{"compound": "TiZrHfN₃", "space_group": "C2/m", "method": "PET-OMat-S (machine-learned potential)", "remark": "without LO-TO splitting", "highest-frequency Γ mode without LO–TO splitting [cm^-1]": 650}
{"compound": "MoTiS₅", "space_group": "Pmn2₁", "method": "r2SCAN meta-GGA", "electronic density of states near the Fermi level (within about 0.4 eV) [states/eV per atom]": 0.384}
{"compound": "stishovite (SiO2)", "space_group": "P42/mnm", "system": "at 4 GPa", "method": "PET-OMat-S (machine-learned potential)", "mean atomic volume [Å³/atom]": 7.9, "lab value": "SiO2 (P42/mnm) at ambient pressure: volume = 7.76 Å³/atom (diffraction)"}
{"compound": "HgZn₃S₂Se₂", "space_group": "Cm", "method": "DFT (PBE)", "formation energy from the elements [eV atom⁻¹]": -0.57}
{"compound": "TiZrCa₂O₆", "space_group": "Amm2", "method": "MACE-MPA-0 (machine-learned potential)", "formation energy from the elements [eV atom⁻¹]": -3.27}
{"compound": "InAs", "system": "-2.4% (001) biaxial strain, out-of-plane dimension fixed", "method": "DFT (PBEsol)", "computed electronic band gap [eV]": 0.00, "lab value": "unstrained InAs (sphalerite, F-43m): band gap = 0.36 eV (at Γ)"}
{"compound": "SiGe5N8", "space_group": "Pm", "method": "r2SCAN meta-GGA", "remark": "doubtful", "mh* (harmonic average over directions) [m_0]": 6.428}
{"compound": "AlB₂As₃", "space_group": "Cmc2₁", "system": "at 16 GPa", "method": "MACE-MPA-0 (machine-learned potential)", "mean atomic volume [Å³/atom]": 14.8}